{"formula": "Pt10RhIr", "sg": "C2/m, no. 12", "xc": "r²SCAN", "ρ [g cm⁻³]": 20.63, "average nearest-neighbor distance [Å]": 2.754, "a-axis lattice constant [Å]": 7.825, "b-axis lattice constant [Å]": 7.826, "length of lattice vector c [Å]": 6.220, "conventional unit-cell parameter β [°]": 108.3}
{"formula": "CsS", "sg": "Immm, no. 71", "expt.": "density 3.83 g/cm³, a = 5.232, b = 6.992, c = 9.615 Å (on the paper's own axes)", "xc": "HSE06", "ρ [g cm⁻³]": 3.157, "average nearest-neighbor distance [Å]": 2.798, "a-axis lattice constant [Å]": 5.237, "b-axis lattice constant [Å]": 7.353, "length of lattice vector c [Å]": 9.013, "mean bond length between the Cs site and its 6 nearest neighbours [Å]": 3.527}
{"formula": "VIn3Se4", "sg": "I-43m, no. 217", "xc": "HSE06", "ρ [g cm⁻³]": 5.146, "average nearest-neighbor distance [Å]": 2.596, "a-axis lattice constant [Å]": 7.714, "mean bond length between the In site and its 4 nearest neighbours [Å]": 3.150}
{"formula": "Zn3Ag", "sg": "I4/mmm, no. 139", "xc": "r²SCAN", "ρ [g cm⁻³]": 8.554, "average nearest-neighbor distance [Å]": 2.745, "a-axis lattice constant [Å]": 3.883, "length of lattice vector c [Å]": 7.830, "mean bond length between the Ag site and its 12 nearest neighbours [Å]": 2.753}
{"formula": "ordered Cd0.4Hg0.6S", "sg": "R3m, no. 160", "xc": "r²SCAN", "ρ [g cm⁻³]": 6.358, "average nearest-neighbor distance [Å]": 2.555, "a-axis lattice constant [Å]": 4.181, "length of lattice vector c [Å]": 51.07, "mean bond length between the S site and its 4 nearest neighbours [Å]": 2.558}
{"formula": "molybdenum triboride (MoB3)", "sg": "R-3m, no. 166", "xc": "r²SCAN", "ρ [g cm⁻³]": 5.828, "average nearest-neighbor distance [Å]": 1.871, "a-axis lattice constant [Å]": 5.205, "length of lattice vector c [Å]": 9.353, "mean bond length between the Mo site and its 12 nearest neighbours [Å]": 2.334}
{"formula": "Mo2SiGe", "sg": "Amm2", "xc": "r²SCAN", "ρ [g cm⁻³]": 8.260, "average nearest-neighbor distance [Å]": 2.471, "a-axis lattice constant [Å]": 4.218, "b-axis lattice constant [Å]": 3.100, "length of lattice vector c [Å]": 9.000, "mean bond length between the Mo site and its 7 nearest neighbours [Å]": 2.596}
{"formula": "AlHg2AgSe3S", "sg": "Cm, no. 8", "xc": "r²SCAN", "ρ [g cm⁻³]": 6.408, "average nearest-neighbor distance [Å]": 2.433, "a-axis lattice constant [Å]": 8.525, "b-axis lattice constant [Å]": 8.521, "length of lattice vector c [Å]": 7.111, "conventional unit-cell parameter β [°]": 126.1}
{"formula": "CuMoZrHf", "sg": "F-43m, no. 216", "xc": "r²SCAN", "ρ [g cm⁻³]": 10.09, "average nearest-neighbor distance [Å]": 2.842, "a-axis lattice constant [Å]": 6.562, "mean bond length between the Cu site and its 8 nearest neighbours [Å]": 2.842}
{"formula": "AlPd2", "sg": "C2/m, no. 12", "expt.": "AlPd2 (Pnma): density 9.339 g/cm³ (X-ray)", "xc": "r²SCAN", "ρ [g cm⁻³]": 9.054, "average nearest-neighbor distance [Å]": 2.502, "a-axis lattice constant [Å]": 9.860, "b-axis lattice constant [Å]": 2.885, "length of lattice vector c [Å]": 7.043, "conventional unit-cell parameter β [°]": 118.6}
{"formula": "ZnO", "sg": "R3m", "expt.": "ZnO (hexagonal, P63mc): density 5.66 g/cm³", "xc": "r²SCAN", "ρ [g cm⁻³]": 5.723, "average nearest-neighbor distance [Å]": 1.971, "a-axis lattice constant [Å]": 3.231, "length of lattice vector c [Å]": 39.17, "mean bond length between the O site and its 4 nearest neighbours [Å]": 1.972}
{"formula": "Zr2HfSiO8", "sg": "P-42m, no. 111", "xc": "r²SCAN", "ρ [g cm⁻³]": 6.792, "average nearest-neighbor distance [Å]": 1.897, "a-axis lattice constant [Å]": 5.021, "length of lattice vector c [Å]": 5.014, "mean bond length between the Si site and its 4 nearest neighbours [Å]": 1.671}
{"formula": "Au2TiSe3", "sg": "Imm2", "xc": "r²SCAN", "ρ [g cm⁻³]": 7.574, "average nearest-neighbor distance [Å]": 2.451, "a-axis lattice constant [Å]": 4.299, "b-axis lattice constant [Å]": 12.03, "length of lattice vector c [Å]": 5.755, "mean bond length between the Au site and its 4 nearest neighbours [Å]": 2.651}
{"formula": "TaAgTlKSe4", "sg": "I222, no. 23", "xc": "r²SCAN", "ρ [g cm⁻³]": 6.318, "average nearest-neighbor distance [Å]": 2.680, "a-axis lattice constant [Å]": 6.637, "b-axis lattice constant [Å]": 8.125, "length of lattice vector c [Å]": 8.268, "mean bond length between the Ag site and its 4 nearest neighbours [Å]": 2.730}
{"formula": "SrAuSi", "sg": "P63/mmc", "xc": "r²SCAN", "ρ [g cm⁻³]": 7.027, "average nearest-neighbor distance [Å]": 2.775, "a-axis lattice constant [Å]": 4.265, "length of lattice vector c [Å]": 9.380, "mean bond length between the Au site and its 3 nearest neighbours [Å]": 2.462}
{"formula": "TiSeTe", "sg": "C2/m, no. 12", "expt.": "TiSeTe (CdI2 type, P-3m1): density 5.79 g/cm³ (X-ray diffraction)", "xc": "r²SCAN+rVV10", "ρ [g cm⁻³]": 5.671, "average nearest-neighbor distance [Å]": 2.616, "a-axis lattice constant [Å]": 14.19, "b-axis lattice constant [Å]": 3.647, "length of lattice vector c [Å]": 6.364, "conventional unit-cell parameter β [°]": 115.2}
{"formula": "Ga2AlSb3", "sg": "Cmc21", "xc": "r²SCAN", "ρ [g cm⁻³]": 5.067, "average nearest-neighbor distance [Å]": 2.656, "a-axis lattice constant [Å]": 13.00, "b-axis lattice constant [Å]": 7.503, "length of lattice vector c [Å]": 7.146, "mean bond length between the Sb site and its 4 nearest neighbours [Å]": 2.662}
{"formula": "CuRu3Si2", "sg": "P4/mmm, no. 123", "xc": "r²SCAN", "ρ [g cm⁻³]": 9.372, "average nearest-neighbor distance [Å]": 2.484, "a-axis lattice constant [Å]": 2.900, "length of lattice vector c [Å]": 8.908, "mean bond length between the Cu site and its 14 nearest neighbours [Å]": 2.748}
{"formula": "ordered TiSi0.25Ge0.75", "sg": "Cm, no. 8", "xc": "r²SCAN", "ρ [g cm⁻³]": 5.803, "average nearest-neighbor distance [Å]": 2.528, "a-axis lattice constant [Å]": 7.182, "b-axis lattice constant [Å]": 7.322, "length of lattice vector c [Å]": 5.088, "conventional unit-cell parameter β [°]": 110.6}
{"formula": "Ga4CdZnO8", "sg": "F-43m, no. 216", "xc": "r²SCAN", "ρ [g cm⁻³]": 6.315, "average nearest-neighbor distance [Å]": 2.005, "a-axis lattice constant [Å]": 8.504, "mean bond length at the Zn site for 4-fold coordination [Å]": 2.019, "mean bond length at the Cd site for 4-fold coordination [Å]": 2.105}
{"formula": "Bi4S3OCl4", "sg": "P3m1, no. 156", "xc": "rVV10", "ρ [g cm⁻³]": 5.524, "average nearest-neighbor distance [Å]": 2.656, "a-axis lattice constant [Å]": 8.013, "length of lattice vector c [Å]": 5.893, "mean radius of the first coordination shell around the bismuth site [Å]": 2.775}
{"formula": "ordered NaBr0.5Cl0.5", "sg": "P4/mmm, no. 123", "case": "superlattice, 3/3 stacking", "xc": "r²SCAN", "ρ [g cm⁻³]": 2.788, "average nearest-neighbor distance [Å]": 2.812, "a-axis lattice constant [Å]": 4.085, "length of lattice vector c [Å]": 17.27, "mean bond length at the Br site for 6-fold coordination [Å]": 2.918, "mean bond length at the Cl site for 6-fold coordination [Å]": 2.853}
{"formula": "barium yttrium oxide (BaY2O4)", "sg": "Fd-3m, no. 227", "xc": "r²SCAN", "ρ [g cm⁻³]": 5.103, "average nearest-neighbor distance [Å]": 2.332, "a-axis lattice constant [Å]": 9.956, "mean bond length between the Y site and its 4 nearest neighbours [Å]": 2.302}
{"formula": "Ga4Al3N5AsP", "sg": "Cm", "xc": "r²SCAN", "ρ [g cm⁻³]": 4.729, "average nearest-neighbor distance [Å]": 1.979, "a-axis lattice constant [Å]": 24.78, "b-axis lattice constant [Å]": 3.346, "length of lattice vector c [Å]": 4.615, "conventional unit-cell parameter β [°]": 100.4}
{"formula": "PbGeO4", "sg": "P2_1/c, no. 14", "xc": "r²SCAN", "ρ [g cm⁻³]": 8.966, "average nearest-neighbor distance [Å]": 1.918, "a-axis lattice constant [Å]": 5.059, "b-axis lattice constant [Å]": 4.966, "length of lattice vector c [Å]": 5.090, "conventional unit-cell parameter β [°]": 95.07}
{"formula": "Ta2LuLaO8", "sg": "C2, no. 5", "xc": "r²SCAN", "ρ [g cm⁻³]": 8.681, "average nearest-neighbor distance [Å]": 1.969, "a-axis lattice constant [Å]": 7.078, "b-axis lattice constant [Å]": 11.14, "length of lattice vector c [Å]": 5.095, "conventional unit-cell parameter β [°]": 130.0}
{"formula": "AlSiTe", "sg": "R-3m, no. 166", "xc": "r²SCAN+rVV10", "ρ [g cm⁻³]": 3.727, "average nearest-neighbor distance [Å]": 2.498, "a-axis lattice constant [Å]": 3.995, "length of lattice vector c [Å]": 35.34, "mean bond length between the Te site and its 3 nearest neighbours [Å]": 2.644}
{"formula": "BaSrSi4", "sg": "Immm", "xc": "r²SCAN", "ρ [g cm⁻³]": 3.838, "average nearest-neighbor distance [Å]": 2.716, "a-axis lattice constant [Å]": 3.989, "b-axis lattice constant [Å]": 7.446, "length of lattice vector c [Å]": 9.824, "mean bond length between the Si site and its 4 nearest neighbours [Å]": 2.629}
{"formula": "stannite-type silver zinc tin sulfide", "expt.": "a = 5.786, c = 10.829 Å (pirquitasite, stannite type); Ag2ZnSnS4 (pirquitasite, I-4): density 4.822 g/cm³ (calculated from X-ray cell, X-ray diffraction)", "xc": "PBEsol", "ρ [g cm⁻³]": 4.927, "average nearest-neighbor distance [Å]": 2.391, "a-axis lattice constant [Å]": 5.474, "length of lattice vector c [Å]": 11.88, "mean bond length between the Zn site and its 4 nearest neighbours [Å]": 2.341}
{"formula": "Sn2CuTi6", "sg": "P-62m, no. 189", "xc": "r²SCAN", "ρ [g cm⁻³]": 6.128, "average nearest-neighbor distance [Å]": 2.681, "a-axis lattice constant [Å]": 7.383, "length of lattice vector c [Å]": 3.376, "mean bond length between the Cu site and its 6 nearest neighbours [Å]": 2.481}
{"formula": "RhRbNa2Cl6", "sg": "R3, no. 146", "xc": "HSE06", "ρ [g cm⁻³]": 2.665, "average nearest-neighbor distance [Å]": 2.530, "a-axis lattice constant [Å]": 6.994, "length of lattice vector c [Å]": 19.73, "mean bond length between the Rb site and its 6 nearest neighbours [Å]": 3.244}
{"formula": "Sr2CaZn", "sg": "P4mm", "xc": "r²SCAN", "ρ [g cm⁻³]": 3.007, "average nearest-neighbor distance [Å]": 3.437, "a-axis lattice constant [Å]": 3.934, "length of lattice vector c [Å]": 10.01, "mean bond length between the Zn site and its 8 nearest neighbours [Å]": 3.305}